Simulation summary

## L10 PtCo [P4/mmm, No. 123]
HSE06 results
remark: not the ground state
net magnetic moment μ: 0.00 μB/atom
lab value: net moment 1.2 μB/atom

## CoPtNi3Al5 [P4mm], P4mm order with 9% unlike pairs
PBEsol results
net magnetic moment μ: 0.03 μB/atom

## VFe3 [I4/mmm]
LDA+SOC results
remark: doubtful
net magnetic moment μ: 1.33 μB/atom

## MgPt₂Ni [P4/mmm, No. 123], moments aligned ferromagnetically
HSE06 results
net magnetic moment μ: 0.37 μB/atom

## ZrMnO₄ [P2₁/c, No. 14], under an applied pressure of 6 GPa
HSE06 results
net magnetic moment μ: 0.00 μB/atom

## Sc₄Mn₂Fe₂Si₃Ge [Pm, No. 6], (010) plane strained biaxially by -1.5%
HSE12 results
net magnetic moment μ: 1.11 μB/atom

## Pr2CoCrO6 [R-3]
HSE06 results
net magnetic moment μ: 0.70 μB/atom

## Fe₇Pt [Cmmm, No. 65], (010) plane strained biaxially by -1%
PBEsol results
net magnetic moment μ: 2.06 μB/atom

## RuNi₃Ag₃Al [R3m, No. 160]
PBEsol results
net magnetic moment μ: 0.22 μB/atom

## CoPt₁₂Ni₃ [P4/mmm, No. 123], constrained to the CoPt₁₂Pd₃ lattice
r²SCAN results
net magnetic moment μ: 0.47 μB/atom

## Co4Cu5 [I4/mmm]
PBEsol results
net magnetic moment μ: 0.67 μB/atom

## ScNi₃Si₂ [P6/mmm, No. 191], constrained to the YNi₃Si₂ lattice
BEEF-vdW results
net magnetic moment μ: 0.00 μB/atom